First-principles data

Formula, Space group, experimental value, Functional, Volume [Å³ per atom]
2H-SnS2, P-3m1, -, PBE+D3(BJ), 22.5
ordered Zn0.25Hg0.75S0.5Te0.5, P3m1, -, Stillinger-Weber (force field), 27.8
Zr3N2, R-3c, -, DFT-PBEsol, 14.1
Na2MnCl4, Pbam, volume = 22.66 Å³/atom (diffraction), PET-OMat-S (machine-learned potential), 23.3
NaLuO2, I4_1/amd, -, MACE-MPA-0 (machine-learned potential), 13.0
ordered Ba0.5Sr1.5ZrO4, Amm2, -, rigid-ion Morse (force field), 16.2
HfZr2Ti2N5, Immm, -, RPBE, 11.4
NaPH6, R-3m, -, PET-OMat-S (machine-learned potential), 9.0
InAsCrO6, P312, -, MACE-MPA-0 (machine-learned potential), 11.0
Ta2NbWO8, P-1, -, DFT-PBE, 11.8
Ti2Pt2SnPb, P-4m2, -, DFT-PBEsol, 19.9
ScTaPd2Sn2, R3m, -, MACE-MPA-0 (machine-learned potential), 20.8
Al2Se3, Cc, volume = 24.63 Å³/atom (diffraction), DFT-r2SCAN, 25.3
Fe4Ni, I4/m, -, DFT-PBEsol, 11.1
Be3LaYAs4, P-6m2, -, rSCAN, 23.1
Ni3Al4, C2/m, -, DFT-PBE, 14.5
AgAl, R-3m, -, DFT-PBEsol, 16.2
alpha-quartz GeO2, P3221, volume = 13.53 Å³/atom (diffraction), PET-OMat-S (machine-learned potential), 14.4
BAl3Sb2As2, Amm2, -, DFT-PBEsol, 23.2
AcOCl, P4/nmm, volume = 21.31 Å³/atom (diffraction), MACE-MPA-0+D3(BJ) (machine-learned potential), 20.5
WMo4, I4/m, -, EAM (force field), 15.7
SnPbPCl, P2/m, -, DFT-PBE, 27.7
B1 AlN, -, AlN (P63mc): volume = 10.43 Å³/atom (diffraction), DFT-PBEsol, 8.3
BaSrZr2O6, I-42m, -, rigid-ion Morse (force field), 14.5
lonsdaleite (C), P6_3/mmc, volume = 5.66 Å³/atom (diffraction), PET-OMat-S (machine-learned potential), 5.7
TiV2C3, Immm, -, DFT-PBEsol, 9.1
ScGa3O6, R3, -, PW91, 10.6
Pd, Cmcm, Pd (Fm-3m): volume = 14.75 Å³/atom (diffraction), DFT-PBEsol, 14.6
RbNaTa4O12, F-43m, -, MACE-MPA-0 (machine-learned potential), 16.6
W2SnMoS8, Pmm2, -, GFN1-xTB (tight binding), 17.6
LiCu2VS4, P-42m, -, LAK, 22.0
CoCuAl4, P4/mmm, -, DFT-PBEsol, 15.2